Calculated properties

Zn₂SiO₄ (space group I4̄2d), -3% uniaxial strain along [001] by DFT (PBEsol) => lattice parameter a 7.117 Å, cell parameter along the c axis 6.244 Å, crystallographic density Dx 4.680 g cm⁻³, average nearest-neighbor distance ⟨dNN⟩ 1.735 Å, shortest center-to-vertex distance in the Zn coordination polyhedron 1.958 Å, longest Zn bond length in the first coordination shell 1.961 Å; vs lab value: unstrained Zn2SiO4 (I-42d): a = 7.007, c = 6.464 Å (diffraction structure refinement); unstrained Zn2SiO4 (willemite, R-3): density 4 g/cm³ (specific gravity)
FeRuPt₄Ni₄ (space group P4mm), -0.75% biaxial strain in the (110) plane by DFT (PBEsol) => lattice parameter a 2.677 Å, cell parameter along the c axis 17.68 Å, crystallographic density Dx 15.37 g cm⁻³, average nearest-neighbor distance ⟨dNN⟩ 2.553 Å, shortest center-to-vertex distance in the Ru coordination polyhedron 2.673 Å, longest Ru bond length in the first coordination shell 2.694 Å
SnZnSe₂ (space group P3m1) by r2SCAN+D3(BJ) => lattice parameter a 3.991 Å, cell parameter along the c axis 15.94 Å, crystallographic density Dx 5.167 g cm⁻³, average nearest-neighbor distance ⟨dNN⟩ 2.548 Å, shortest center-to-vertex distance in the Se coordination polyhedron 2.361 Å, longest Se bond length in the first coordination shell 2.732 Å
ScRhGe (space group P-62m) by r2SCAN meta-GGA => lattice parameter a 6.663 Å, cell parameter along the c axis 3.840 Å, crystallographic density Dx 7.440 g cm⁻³, average nearest-neighbor distance ⟨dNN⟩ 2.613 Å, shortest center-to-vertex distance in the Rh coordination polyhedron 2.515 Å, longest Rh bond length in the first coordination shell 3.098 Å; vs lab value: a = 6.672, c = 3.794 Å
Pd₇Ge (space group Fm3̄m) by r2SCAN meta-GGA => lattice parameter a 7.810 Å, crystallographic density Dx 11.40 g cm⁻³, average nearest-neighbor distance ⟨dNN⟩ 2.761 Å, shortest center-to-vertex distance in the Ge coordination polyhedron 2.761 Å, longest Ge bond length in the first coordination shell 2.761 Å
Co₄Al₃Ge (space group Pmmm), -3% uniaxial strain along [001] by DFT (PBEsol) => lattice parameter a 2.974 Å, unit cell dimension b 3.920 Å, cell parameter along the c axis 7.747 Å, crystallographic density Dx 7.158 g cm⁻³, average nearest-neighbor distance ⟨dNN⟩ 2.423 Å, shortest center-to-vertex distance in the Al coordination polyhedron 2.418 Å
InAl7N2P6 (space group Pmm2), -2.4% uniaxial strain along [010] by r2SCAN meta-GGA => lattice parameter a 3.707 Å, unit cell dimension b 7.277 Å, cell parameter along the c axis 10.60 Å, crystallographic density Dx 3.006 g cm⁻³, average nearest-neighbor distance ⟨dNN⟩ 2.162 Å, shortest center-to-vertex distance in the Al coordination polyhedron 1.967 Å
Mn5Si2Al (space group I4/mmm) by DFT (PBEsol) => lattice parameter a 4.002 Å, cell parameter along the c axis 11.04 Å, crystallographic density Dx 6.718 g cm⁻³, average nearest-neighbor distance ⟨dNN⟩ 2.403 Å
ZrTa2Al4 (space group I4/mmm) by r2SCAN meta-GGA => lattice parameter a 6.719 Å, cell parameter along the c axis 5.400 Å, crystallographic density Dx 7.644 g cm⁻³, average nearest-neighbor distance ⟨dNN⟩ 2.683 Å
Ge7Si2C (space group R3m) by r2SCAN meta-GGA => lattice parameter a 3.833 Å, cell parameter along the c axis 47.17 Å, crystallographic density Dx 4.785 g cm⁻³, average nearest-neighbor distance ⟨dNN⟩ 2.296 Å, shortest center-to-vertex distance in the Ge coordination polyhedron 2.003 Å, longest Ge bond length in the first coordination shell 2.438 Å
RhZn2Ga (space group P21/m), -1% biaxial strain in the (001) plane by r2SCAN meta-GGA => lattice parameter a 5.145 Å, unit cell dimension b 4.092 Å, cell parameter along the c axis 5.341 Å, crystallographic density Dx 9.085 g cm⁻³, average nearest-neighbor distance ⟨dNN⟩ 2.488 Å, shortest center-to-vertex distance in the Zn coordination polyhedron 2.411 Å
C₂₃H₂₅NO₄ (space group P1̄), at 2 GPa by HSE06+D3 => lattice parameter a 9.095 Å, unit cell dimension b 9.907 Å, cell parameter along the c axis 10.73 Å, crystallographic density Dx 1.439 g cm⁻³, average nearest-neighbor distance ⟨dNN⟩ 1.144 Å, shortest center-to-vertex distance in the N coordination polyhedron 1.027 Å
Ti₃GaC (space group Pm3̄m) by r2SCAN meta-GGA => lattice parameter a 4.146 Å, crystallographic density Dx 5.250 g cm⁻³, average nearest-neighbor distance ⟨dNN⟩ 2.245 Å
SrRuFeP₂ (space group I4̄m2) by r2SCAN meta-GGA => lattice parameter a 3.910 Å, cell parameter along the c axis 11.44 Å, crystallographic density Dx 5.820 g cm⁻³, average nearest-neighbor distance ⟨dNN⟩ 2.456 Å
Ru₂Co₃Si₁₀ (space group R3̄m) by r2SCAN meta-GGA => lattice parameter a 3.762 Å, cell parameter along the c axis 49.30 Å, crystallographic density Dx 5.441 g cm⁻³, average nearest-neighbor distance ⟨dNN⟩ 2.326 Å, shortest center-to-vertex distance in the Co coordination polyhedron 2.245 Å, longest Co bond length in the first coordination shell 2.320 Å
ScCoTiSi₂ (space group C2/m), +1% biaxial strain in the (100) plane by r2SCAN meta-GGA => lattice parameter a 9.503 Å, unit cell dimension b 3.927 Å, cell parameter along the c axis 9.279 Å, crystallographic density Dx 4.604 g cm⁻³, average nearest-neighbor distance ⟨dNN⟩ 2.423 Å, shortest center-to-vertex distance in the Co coordination polyhedron 2.231 Å